First-principles data

1. CuNiSe2 in P3m1, #156, biaxial ε∥ = +1%, (0001) plane: r²SCAN lattice constant a 3.845 Å, lattice constant c 17.41 Å, density 6.264 g/cm³, mean distance to the nearest neighbour 2.341 Å, shortest distance from Ni to its first shell of neighbours 2.319 Å, longest distance from Ni to its first shell of neighbours 2.646 Å
2. InGaAl5As7 in Cm, #8, +1% strain applied along the [010] axis: GGA-PBE lattice constant a 17.78 Å, lattice constant b 4.140 Å, lattice constant c 10.02 Å, density 4.092 g/cm³, mean distance to the nearest neighbour 2.493 Å, shortest distance from Al to its first shell of neighbours 2.467 Å
3. ordered Mg2Si0.5Ge0.5 in P4/mmm, #123: GGA-PBE lattice constant a 4.517 Å, lattice constant c 6.381 Å, density 2.524 g/cm³, mean distance to the nearest neighbour 2.762 Å, shortest distance from Ge to its first shell of neighbours 2.770 Å, longest distance from Ge to its first shell of neighbours 2.770 Å
4. ordered Ge0.25Si0.75O2 in C2/m, #12, biaxial ε∥ = -1%, (100) plane: GGA-PBEsol lattice constant a 8.572 Å, lattice constant b 5.419 Å, lattice constant c 4.213 Å, density 4.835 g/cm³, mean distance to the nearest neighbour 1.770 Å, shortest distance from O to its first shell of neighbours 1.755 Å
5. PrFe5Ge in P63/mmc, #194: GGA-PBE lattice constant a 4.933 Å, lattice constant c 19.54 Å
6. ordered Sn0.5Si0.5C in P63mc, #186, +0.75% strain applied along the [11-20] axis: GGA-PBEsol lattice constant a 3.322 Å, lattice constant c 10.91 Å, density 5.414 g/cm³, mean distance to the nearest neighbour 1.951 Å, shortest distance from Sn to its first shell of neighbours 2.098 Å, longest distance from Sn to its first shell of neighbours 2.195 Å
7. HfO2 in Pca21, +1% biaxial strain in the (001) plane: GGA-PBEsol lattice constant a 5.257 Å, lattice constant b 5.048 Å, lattice constant c 4.990 Å, density 10.56 g/cm³, mean distance to the nearest neighbour 2.061 Å, shortest distance from Hf to its first shell of neighbours 2.035 Å [lab value: unstrained HfO2 (tetragonal, P42/nmc): density 10.1 g/cm³]
8. Co2Ni2As3P in Pmm2, at 20 GPa: GGA-PBEsol lattice constant a 3.417 Å, lattice constant b 4.778 Å, lattice constant c 5.869 Å, density 8.507 g/cm³, mean distance to the nearest neighbour 2.263 Å, shortest distance from Ni to its first shell of neighbours 2.277 Å
9. CaZn2P2 in P-3m1, #164: GGA-PBEsol lattice constant a 3.986 Å, lattice constant c 6.733 Å, density 4.171 g/cm³, mean distance to the nearest neighbour 2.506 Å, shortest distance from Zn to its first shell of neighbours 2.408 Å, longest distance from Zn to its first shell of neighbours 2.503 Å [lab value: a = 4.038, c = 6.836 Å (trigonal P-3m1 Zintl phase, powder X-ray diffraction refinement)]
10. Ta2Al3C4 in P63/mmc, #194, +1% strain applied along the [1-100] axis: r²SCAN lattice constant a 3.304 Å, lattice constant c 21.45 Å, density 8.091 g/cm³, mean distance to the nearest neighbour 2.054 Å, shortest distance from Ta to its first shell of neighbours 2.207 Å, longest distance from Ta to its first shell of neighbours 2.467 Å
11. InAlAsSb in Pmm2, #25, under an applied pressure of 2 GPa: GGA-PBEsol lattice constant a 5.307 Å, lattice constant b 5.379 Å, lattice constant c 3.080 Å, density 6.394 g/cm³, mean distance to the nearest neighbour 2.753 Å, mean distance from the As site to its 4 nearest neighbours 2.725 Å
12. Bi2Sb2Se3Te3 in Cm, +3% biaxial strain in the (001) plane: PBE+D3(BJ) lattice constant a 20.29 Å, lattice constant b 4.324 Å, lattice constant c 7.121 Å, density 6.899 g/cm³, mean distance to the nearest neighbour 2.926 Å, shortest distance from Bi to its first shell of neighbours 2.889 Å
13. PtCu3Al6 in Pm, #6, -2% strain applied along the [001] axis: GGA-PBEsol lattice constant a 5.038 Å, lattice constant b 4.185 Å, lattice constant c 7.024 Å, density 6.141 g/cm³, mean distance to the nearest neighbour 2.467 Å, shortest distance from Pt to its first shell of neighbours 2.484 Å
14. Ru2Ir2Co in R3m, #160: GGA-PBEsol lattice constant a 2.662 Å, lattice constant c 32.13 Å, density 16.31 g/cm³, mean distance to the nearest neighbour 2.597 Å, shortest distance from Co to its first shell of neighbours 2.535 Å, longest distance from Co to its first shell of neighbours 2.662 Å
15. TaNbCN in P3m1, #156, biaxial ε∥ = +1.2%, (0001) plane: GGA-PBEsol lattice constant a 3.046 Å, lattice constant c 5.407 Å, density 11.46 g/cm³, mean distance to the nearest neighbour 2.208 Å, shortest distance from Nb to its first shell of neighbours 2.204 Å, longest distance from Nb to its first shell of neighbours 2.238 Å
16. B6P in R-3m, #166: GGA-PBE lattice constant a 5.993 Å, lattice constant c 11.85 Å, density 2.590 g/cm³, mean distance to the nearest neighbour 1.769 Å, shortest distance from B to its first shell of neighbours 1.740 Å, longest distance from B to its first shell of neighbours 1.917 Å [lab value: a = 5.984, c = 11.85 Å (rhombohedral, hexagonal axes), density 2.6 g/cm³ (rhombohedral)]
17. Rb3Co2F7 in Fmm2, #42: PBE+U lattice constant a 5.941 Å, lattice constant b 22.27 Å, lattice constant c 5.938 Å
18. CoPt3GeSi3 in Pm, #6, -1.5% strain applied along the [100] axis: GGA-PBE lattice constant a 5.421 Å, lattice constant b 3.594 Å, lattice constant c 6.027 Å, density 11.33 g/cm³, mean distance to the nearest neighbour 2.400 Å, shortest distance from Ge to its first shell of neighbours 2.433 Å
19. In4Ga2P5As in Pm, #6, biaxial ε∥ = -1%, (100) plane: GGA-PBE lattice constant a 5.904 Å, lattice constant b 4.083 Å, lattice constant c 12.29 Å, density 4.643 g/cm³, mean distance to the nearest neighbour 2.473 Å, shortest distance from In to its first shell of neighbours 2.545 Å
20. ordered W0.5Mo0.5Zn6 in R-3m, #166, biaxial ε∥ = -3%, (0001) plane: GGA-PBE lattice constant a 5.277 Å, lattice constant c 27.09 Å, density 8.118 g/cm³, mean distance to the nearest neighbour 2.637 Å, shortest distance from Mo to its first shell of neighbours 2.638 Å, longest distance from Mo to its first shell of neighbours 2.721 Å
21. Hf2P in P-62m, -3% biaxial strain in the (0001) plane: r²SCAN lattice constant a 6.844 Å, lattice constant c 3.790 Å, density 12.57 g/cm³, mean distance to the nearest neighbour 2.652 Å, shortest distance from P to its first shell of neighbours 2.563 Å, longest distance from P to its first shell of neighbours 2.807 Å
22. Zr2Sn2SSe7 in Cm, #8, biaxial ε∥ = -1.5%, (100) plane: PBE+D3(BJ) lattice constant a 24.88 Å, lattice constant b 3.690 Å, lattice constant c 6.581 Å, density 5.685 g/cm³, mean distance to the nearest neighbour 2.654 Å, shortest distance from S to its first shell of neighbours 2.499 Å
23. SnSi3 in P3m1, +0.8% uniaxial strain along [11-20]: LDA lattice constant a 3.992 Å, lattice constant c 6.624 Å, density 3.666 g/cm³, mean distance to the nearest neighbour 2.405 Å, shortest distance from Si to its first shell of neighbours 2.350 Å, longest distance from Si to its first shell of neighbours 2.580 Å
24. NdFeNi4 in P-6m2, #187, under an applied pressure of 4 GPa: GGA-PBEsol lattice constant a 4.831 Å, lattice constant c 3.878 Å, density 9.211 g/cm³, mean distance to the nearest neighbour 2.455 Å, shortest distance from Ni to its first shell of neighbours 2.388 Å, longest distance from Ni to its first shell of neighbours 2.416 Å